DFT results

formula & symmetry & case & theory & remark & volume [Å3/atom] & lab value \\
\hline
Ge$_{3}$Sn & P-4m2 & +2.4% [110] uniaxial strain & LDA & - & 24.8 & - \\
CaBaTi$_{2}$O$_{6}$ & Pmm2 & - & MACE-MPA-0 (machine-learned potential) & doubtful: it relaxed to a cell whose proportions differ from the given one's by over 8% & 13.2 & - \\
InTe & P-6m2 & - & PBE+D3(BJ) & - & 35.2 & InTe (Fm-3m): volume 29.22 Å³/atom (diffraction) \\
Ga$_{4}$NAs$_{3}$ & Cmmm & at 12 GPa & PBE & - & 15.4 & - \\
MgHgS$_{2}$ & R3m & -1.2% biaxial strain parallel to (0001) & PET-OMAD-S (machine-learned potential) & - & 23.5 & - \\
NaLiC$_{2}$ & Imm2 & +3% biaxial strain parallel to (010) & PBE & - & 16.1 & - \\
Li$_{2}$TaNbO$_{6}$ & C2 & - & PBEsol & - & 11.9 & - \\
Cd3Hg2S3Se2 & R3m & -1.5% biaxial strain in the (0001) plane & Stillinger-Weber (force field) & - & 25.6 & - \\
CdHgS$_{2}$ & P-4m2 & - & RPBE & - & 27.7 & - \\
Rb2Li2TeSe3 & P3m1 & at 0.5 GPa & PET-OMat-S (machine-learned potential) & - & 31.8 & - \\
4H-ZnS & P63mc & +3% biaxial strain in the (0001) plane & Stillinger-Weber (force field) & - & 20.3 & unstrained ZnS (4-layer polytype, P63mc): volume 19.81 Å³/atom (diffraction) \\
Zn$_{3}$SeTe$_{2}$ & P3m1 & - & PBEsol & - & 26.1 & - \\
WMoSe6 & P4/mmm & - & LDA & - & 29.2 & - \\
EuFeCo$_{4}$ & Immm & - & PBE+U & - & 14.6 & - \\
TiCoGa5 & P4/mmm & - & PBE & - & 15.5 & - \\
ZrWC$_{2}$ & Pmm2 & -1% [001] uniaxial strain & LDA & - & 11.4 & - \\
In$_{2}$GaAlO$_{6}$ & P-6m2 & +0.5% biaxial strain parallel to (0001) & PBE & - & 11.7 & - \\
B$_{3}$PAsSb & P3m1 & - & PBEsol+D3(BJ) & - & 13.9 & - \\
TiSiO$_{4}$ & Cmmm & - & PBE & - & 9.3 & - \\
wurtzite AlP & P6$_{3}$mc & - & PBEsol & - & 20.4 & - \\
TiIrSi & Pnma & - & PBE & - & 14.7 & - \\
PbCdS$_{2}$ & Pmn2$_{1}$ & - & PBE & - & 27.2 & - \\
marcasite-type FeP2 & Pnnm & +3% biaxial strain in the (001) plane & PBEsol & - & 12.9 & - \\
BaSrTi$_{2}$O$_{6}$ & Pm & +0.75% [010] uniaxial strain & PBEsol & - & 12.3 & - \\
CdZn$_{2}$In$_{2}$O$_{6}$ & R3m & - & PBE & - & 14.0 & - \\
CuPt-ordered InGaAs$_{2}$ & R3m & - & r2SCAN & - & 25.6 & - \\
B1 BaSe & - & +3.6% [111] uniaxial strain & PBEsol & - & 35.5 & unstrained BaSe (Fm-3m): volume 35.94 Å³/atom (diffraction) \\
SnZrSe$_{4}$ & I-4 & - & r2SCAN & - & 32.9 & - \\
La2NiAlO6 & P4/mmm & - & PET-OMat-S (machine-learned potential) & - & 11.3 & - \\
Mo$_{10}$Ge$_{3}$Si$_{3}$ & Fmm2 & -2.4% [100] uniaxial strain & PET-OMat-S (machine-learned potential) & - & 14.7 & - \\
A15 Zr$_{3}$Au & - & - & vdW-DF-cx & - & 20.4 & volume 20.64 Å³/atom (diffraction) \\
CuPt-ordered Ga$_{2}$PAs & - & - & rSCAN & - & 21.7 & - \\